Calculated properties

rhombohedral MoIr [R-3m]; DFT (r2SCAN); power reflection coefficient at 589 nm 67.15 %; 193 nm refractive index 1.262
orthorhombic BeMn4Se3Te2 [Imm2]; SevenNet-l3i5 (machine-learned potential) (remark: not the ground state; without LO-TO splitting); highest Γ-point phonon frequency 422 cm-1
monoclinic Ba2WAgO6 [C2/m]; PET-OMat-S (machine-learned potential) (remark: without LO-TO splitting); highest Γ-point phonon frequency 757 cm-1
Pb2CdHgSe4 [I-42m]; hybrid DFT (HSE06); calculated VBM–CBM gap 1.02 eV
tetragonal Nb2Co2GaBi [I-42d]; hybrid DFT (HSE06); calculated E_g (direct) 1.328 eV
double perovskite Sr2CoNbO6 [Fm-3m]; vdW-DF3-opt2; atomic volume 11.7 Å³/atom
orthorhombic CoPdNi3 [Imm2], -1.2% axial strain in the [001] direction; MACE-MPA-0 (machine-learned potential); strain energy 1.183 meV per atom; tension-positive uniaxial stress -2.709 GPa
triclinic C8H12O4 [P-1]; HSE06+D3(BJ); atomic volume 8.1 Å³/atom [experiment: volume 8.54 Å³/atom (298 K, diffraction)]
trigonal SrPbTeO6 [P312], at the lattice parameters of SrSnTeO6; MACE-MPA-0 (machine-learned potential); Voigt–Reuss–Hill shear modulus 37.12 GPa; Young's modulus E in the Hill approximation 99.00 GPa; elastic stiffness coefficient c11 200.9 GPa; elastic stiffness coefficient c12 122.7 GPa; elastic stiffness coefficient c13 54.33 GPa; elastic stiffness coefficient c33 108.2 GPa
HfV2In [P4/mmm], on the lattice of HfZr2In; DFT (PBEsol); transverse wave speed c_T in a polycrystalline solid 1.691 km/s; Debye temperature from elastic wave velocities 199.8 K
Pd3Se4 [Fd-3m], on the lattice of Mn3Se4; DFT (r2SCAN); bulk elastic modulus 73 GPa
MnSn2O2Cl2 [C2/m], spins 120° spiral; LDA+U; net magnetization 0.00 Bohr magnetons per atom